First-principles data

Q: What does PET-MAD-S 1.6 (machine-learned potential) give for MgHfHg6 in P-6m2?
A: The volume per atom is 21.6 A^3/atom.

Q: What does PBE+D3(BJ) give for Na2Cd3Te4 in P-43m (at 0.5 GPa)?
A: The volume per atom is 32.5 A^3/atom.

Task: estimate the PET-MAD-S 1.6 (machine-learned potential) result for monoclinic In2GaN3 in Pm.
Answer: volume per atom 14.1 A^3/atom

Task: estimate the r²SCAN result for rhombohedral Hf3Ni4 in R-3.
Answer: volume per atom 15.0 A^3/atom

Task: estimate the PET-OMat-S (machine-learned potential) result for B2 AuZn in Pm-3m.
Answer: volume per atom 16.2 A^3/atom
Experiment gives it a volume of 16.23 Å³/atom (diffraction).

Q: What does PBE give for rhombohedral Si2CGe in R3m (+3% biaxial strain in the (0001) plane)?
A: The volume per atom is 17.0 A^3/atom.

Q: What does PBE give for hexagonal W6ZnSiSe6 in P-6?
A: The volume per atom is 19.6 A^3/atom.

Q: What does PET-OMAD-S (machine-learned potential) give for orthorhombic ZnGaAlO4 in Imma (+0.5% biaxial strain in the (001) plane)?
A: The volume per atom is 10.0 A^3/atom.

Q: What does SevenNet-l3i5 (machine-learned potential) give for tetragonal PbTiO2S in P4mm?
A: The volume per atom is 17.2 A^3/atom.

Task: estimate the PBEsol result for tetragonal TiGeO4 in P-421m.
Answer: volume per atom 9.9 A^3/atom

Task: estimate the PBE result for cubic ZrC.
Answer: volume per atom 13.0 A^3/atom
In the lab, ZrC (Fm-3m) shows a volume of 12.98 Å³/atom (298 K, diffraction).

Q: What does PBEsol give for tetragonal ZrSi4C5 in I-4?
A: The volume per atom is 11.4 A^3/atom.

Task: estimate the r²SCAN result for hexagonal Ge3Sb4 in P63/m.
Answer: volume per atom 33.9 A^3/atom

Q: What does PET-OMat-S (machine-learned potential) give for monoclinic Cu4In3AlO8 in P2/m (at 6 GPa)?
A: The volume per atom is 12.6 A^3/atom.

Task: estimate the GFN1-xTB (tight binding) result for rhombohedral In5P4As in R3m.
Answer: volume per atom 26.9 A^3/atom

Q: What does MACE-MPA-0 (machine-learned potential) give for monoclinic Sc4Ir7Co in C2/m (+0.8% uniaxial strain along [001])?
A: The volume per atom is 16.5 A^3/atom.

Q: What does PBEsol give for orthorhombic PtNiGeSi in Pmn21 (+2.4% biaxial strain in the (001) plane)?
A: The volume per atom is 14.4 A^3/atom.

Q: What does PBEsol give for orthorhombic Li2TaNbO6 in Amm2 (+1.5% biaxial strain in the (100) plane)?
A: The volume per atom is 14.2 A^3/atom.

Q: What does PET-OMAD-S (machine-learned potential) give for tetragonal Cs2Ge2Cl3Br3 in P-4m2?
A: The volume per atom is 30.6 A^3/atom.

Q: What does CHGNet 0.3.0 (machine-learned potential) give for rhombohedral GaAlP2 in R3m (-3.6% biaxial strain in the (0001) plane)?
A: The volume per atom is 20.3 A^3/atom.

Q: What does PBE give for RbVBr3 in P63/mmc?
A: The volume per atom is 32.3 A^3/atom.
As measured, it has a volume of 29.85 Å³/atom (diffraction).

Task: estimate the PET-OMAD-S (machine-learned potential) result for orthorhombic TaNb2CN2 in Immm (+1.5% uniaxial strain along [010]).
Answer: volume per atom 10.8 A^3/atom

Q: What does PBEsol give for monoclinic SrGa2As2 in P21/c (-3% biaxial strain in the (001) plane)?
A: The volume per atom is 22.8 A^3/atom.

Task: estimate the LDA result for hexagonal Ru3Al2 in P-6m2.
Answer: volume per atom 15.0 A^3/atom

Q: What does LDA give for ZrCuSi2 in P4/nmm (-3% biaxial strain in the (001) plane)?
A: The volume per atom is 14.4 A^3/atom.

Task: estimate the GFN1-xTB (tight binding) result for Pb5Se2Te3 in C2/m.
Answer: volume per atom 28.4 A^3/atom

Q: What does AM05 give for monoclinic In10GaSn in C2?
A: The volume per atom is 25.7 A^3/atom.

Q: What does LDA give for 2H-CuGaO2 (+0.5% biaxial strain in the (11-20) plane)?
A: The volume per atom is 10.7 A^3/atom.
Measurements on unstrained CuGaO2 (R-3m) find a volume of 11.32 Å³/atom (diffraction).

Task: estimate the PET-OMat-S (machine-learned potential) result for tetragonal Li4ZrTiSi2O10 in P4mm (-2.4% biaxial strain in the (001) plane).
Answer: volume per atom 10.7 A^3/atom

Task: estimate the RPBE result for hexagonal In2GaAlO6 in P-6m2 (at 6 GPa).
Answer: volume per atom 11.6 A^3/atom

Task: estimate the PET-OMAD-S+D3(BJ) (machine-learned potential) result for rhombohedral CdCl2 in R-3m.
Answer: volume per atom 23.4 A^3/atom
Experiment gives it a volume of 24.94 Å³/atom (diffraction).

Q: What does MACE-MPA-0 (machine-learned potential) give for CoNi in P4/mmm (+0.75% biaxial strain in the (001) plane)?
A: The volume per atom is 11.0 A^3/atom.